First-principles data

Formula; Space group; System; Method; Remark; Result; experiment
phi-AgIn2; I4/mcm; -; DFT (PBEsol); -; density of states within about 0.2 eV of the Fermi energy 0.397 states/eV per atom; -
ordered Nb3Al0.5Ga0.5; Pm-3; zinc atom occupying a gallium lattice site, 1 of 4 replaced; PET-OMat-S (machine-learned potential); -; energy of substitution 0.8 eV; -
antimony tritelluride; R-3m; nanosheet, 3 monolayers; revPBE+D3; -; directionally averaged hole effective mass (harmonic mean) 0.297 mₑ; -
PdCoIr2Si8; Cmmm; iron atom occupying an iridium lattice site, 1 of 4 replaced; DFT (LDA); -; energy of substitution 0.4 eV; -
BaSrBiSb5; P4/mmm; -; DFT (PBEsol); doubtful; density of states within about 0.4 eV of the Fermi energy 0.591 states/eV per atom; -
MnPdTe2; P-3m1; (11-20) surface, 6.2 Å film; DFT (PBEsol); -; magnetic moment per atom 0.8 μ_B/atom; -
zirconium mononitride; I4/mmm; with -0.75% equibiaxial strain applied parallel to (001); DFT (LDA); -; density of states within about 0.4 eV of the Fermi energy 0.322 states/eV per atom; -
carborundum; P-6m2; nanosheet, 1-layer slab; DFT (LDA); -; E_vac − E_VBM 5.3 eV; SiC (phase not stated): ionisation energy = 6.5 eV (approximate value)
ordered Hf0.5Zr0.25Ti0.25Cl4; P1; -; PBE+D3(BJ); doubtful; directionally averaged hole effective mass (harmonic mean) 2.002 mₑ; -
FeTi2S4; C2/m; (001) surface, 15.2 Å film; DFT (PBE); doubtful; density of states within about 0.2 eV of the Fermi energy 0.482 states/eV per atom; -
Cs6InAs3; P21/m; -; DFT (PBE); -; volume per atom 43 A^3/atom; volume = 39.83 Å³/atom (diffraction)
wurtzite gallium(III) antimonide(10-10) slab; -; 11.2 Å thick film; DFT (LDA); doubtful: it includes the strain energy of another functional's geometry; E_surf 0.5 J/m²; -
CaCu5-type YNi5; -; -; DFT (PBE); -; "density of states within about 0.4 eV of the Fermi energy 1.119 states/eV per atom; DOS spin polarization near EF -31.58 %; largest local spin magnetic moment μ_spin 0.381 Bohr magnetons"; -
Mg2AlTaO6; Fm-3m; -; DFT (PBE); -; ΔEf -2.5 eV per atom; -
aluminium phosphide; I-4m2; with -0.8% equibiaxial strain applied parallel to (001); DFT (PBE); -; "a-axis lattice constant 3.866 Å; cell parameter along the c axis 5.556 Å"; -
NiCu5; Cmmm; (010) surface, 21.2 Å film; EAM (force field); -; E_surf 1.5 J/m²; -